Calculated properties

Formula & Symmetry & System & Functional & Remark & Highest zone-center phonon [cm⁻¹] & measured \\
\hline
cubic perovskite AgTaO$_3$ & - & -3% isotropic strain within the (001) plane & GGA-PBEsol & without LO-TO splitting & 696 & - \\
Pt$_2$Ir$_2$SiGe$_3$ & Pm & - & MACE-MPA-0 (machine-learned potential) & without LO-TO splitting & 349 & - \\
ZrSSe & - & sheet & PET-OMAD-S (machine-learned potential) & without LO-TO splitting & 322 & - \\
SrHfO$_3$ & Cmcm & - & GGA-PBEsol & without LO-TO splitting & 822 & - \\
3C-GaP & - & +2.4% isotropic strain within the (001) plane & GGA-PBE & without LO-TO splitting & 332 & unstrained GaP (zinc blende, F-43m): highest zone-centre phonon 367.3 cm⁻¹ (300 K, Raman scattering) \\
L12 LaSn$_3$ & Pm$\bar{3}$m & - & GGA-PBEsol & without LO-TO splitting & 148 & - \\
anatase TiO2 & I41/amd & -0.75% uniaxial strain along [001] & Buckingham (force field) & without LO-TO splitting & 823 & unstrained TiO2 (anatase, I41/amd): highest zone-centre phonon 639 cm⁻¹ (powder, Raman) \\
A15 Mo$_3$Si & Pm$\bar{3}$n & - & GGA-PBEsol & without LO-TO splitting & 340 & - \\
NiAg$_3$ & Cmmm & - & PET-OMat-S (machine-learned potential) & without LO-TO splitting & 210 & - \\
β-CsCl & - & - & PET-MAD-S 1.6 (machine-learned potential) & without LO-TO splitting & 102 & CsCl (Pm-3m): highest zone-centre phonon 101 cm⁻¹ (film, far-infrared transmission) \\
K$_6$CSe & R$\bar{3}$m & - & AM05 & without LO-TO splitting & 287 & - \\
CoAgGe2 & Pmn21 & - & MACE-MPA-0 (machine-learned potential) & without LO-TO splitting & 254 & - \\